hexagonal Ge6Mn6Nd (P6/mmm) by MACE-MPA-0 (machine-learned potential) -> volume 15.1 Å³ per atom
trigonal CaMg8Sr3 (P3m1) by MACE-MPA-0 (machine-learned potential) -> volume 30.7 Å³ per atom
BiSbSeSTe (P2/m) by PBE+D3(BJ) -> volume 28.2 Å³ per atom
monoclinic Al2As3Ga6In4Sb9 (Cm) by PET-OMat-S (machine-learned potential) -> volume 30.4 Å³ per atom
monoclinic O5TaV (P2/m) by r²SCAN -> volume 15.2 Å³ per atom; vs measured: O5TaV (Pnma): volume = 16.19 Å³/atom (diffraction)
trigonal MoSSe (P-3m1) by r2SCAN+D3(BJ) -> volume 19.1 Å³ per atom
SnPb2Mg3Se6 (C2/m) by GGA-PBE -> volume 25.1 Å³ per atom
CsTlI2 (P-3m1) by GGA-PBE -> volume 52.5 Å³ per atom
monoclinic HfO4Sn (C2/m) by GGA-PBE -> volume 14.2 Å³ per atom
HfSeS (C2/m) by PBE+D3(BJ) -> volume 22.9 Å³ per atom
diamond-cubic germanium by Tersoff (force field) -> volume 22.6 Å³ per atom; vs measured: volume = 22.63 Å³/atom (diffraction)
orthorhombic AuGe8Pt (C222) by PET-OMat-S (machine-learned potential) -> volume 19.1 Å³ per atom